Simulation summary

Task: estimate the rVV10 result for Mo3Se2S2Te2 in Cm, #8 (external pressure of 1.5 GPa) (remark: doubtful).
Answer: electron effective mass m* 0.66 m0

Q: What does PBEsol give for C54 TiGe2 in Fddd?
A: The mean atomic volume is 15.5 A^3/atom.
When it is measured, the volume is 15.97 Å³/atom (diffraction).